First-principles data

Formula	Space group	System	experiment	Theory	Result
Ba2Ta5O9	P4/mmm	-	-	r²SCAN	magnetic moment per atom 0.00 μB/atom
double perovskite barium magnesium tungstate	Fm-3m	-	volume = 13.35 Å³/atom (diffraction)	r²SCAN	average volume per atom 13.3 Å³/atom
huntite-type yttrium gallium borate	R32	-	-	r²SCAN+rVV10	average volume per atom 9.5 Å³/atom
TaSi2P4	P-3m1	-	-	r²SCAN+D4	magnetic moment per atom 0.00 μB/atom
Se8S	C2	-	-	r²SCAN	average volume per atom 29.0 Å³/atom
Be5Al3B4	P-43m	spin-orbit: if heavy	-	linear response in r²SCAN	EPC constant λ 0.26
NaSr2Ge2	P4/mbm	-	-	r²SCAN, from the Fermi surface	mean plasma frequency 2.78 eV
TlBiSe4	P4/nbm	-	-	r²SCAN+rVV10	density ρ 7.34 g/cm3; signed distance to the hull of all other phases (positive above) 51 meV atom⁻¹; cohesive energy 2.89 eV atom⁻¹
MgBe3Te4	P2_1	-	-	r²SCAN+rVV10	average volume per atom 25.0 Å³/atom
stannite Cu2HgSiTe4	I-42m	temperature: 300	-	Boltzmann equation in r²SCAN+rVV10	directionally averaged lattice thermal conductivity κL at 300 K from the r2SCAN phonon BTE 2.59 W/mK; worst-direction phonon thermal conductivity kph at 300 K (Boltzmann transport, r2SCAN) 2.14 W/mK; r2SCAN Boltzmann-transport lattice thermal conductivity anisotropy (highest/lowest direction) at 300 K 1.32; average phonon linewidth-to-frequency ratio at 300 K from the Boltzmann transport equation with r2SCAN 2.14 %; Wigner coherence term as a fraction of the total lattice thermal conductivity at 300 K (r2SCAN, Boltzmann transport) 3.22 %
CuRhTe	Pnma	-	-	r²SCAN+rVV10	average volume per atom 16.3 Å³/atom
NbMo3N2	P4mm	-	-	PBEsol	E_f -0.63 eV atom⁻¹
BaCd2Sb2	Pnma	temperature: 600, bands: hse06, carriers: electrons, doping: 19	-	strained cells' stresses (r²SCAN+rVV10)	longitudinal elastic constant cl (input to AMSET) 66 GPa
YPb3	Pm-3m	-	-	r²SCAN	G-modulus 8 GPa; modulus of elasticity 23 GPa
TiTa3	R3m	-	-	r²SCAN	K0 177 GPa
BaPb2	P-3m1	-	-	r²SCAN	density ρ 8.03 g/cm3; signed distance to the hull of all other phases (positive above) -29 meV atom⁻¹; cohesive energy 3.21 eV atom⁻¹; electronic density of states at the Fermi level N(EF) 0.02 per eV per atom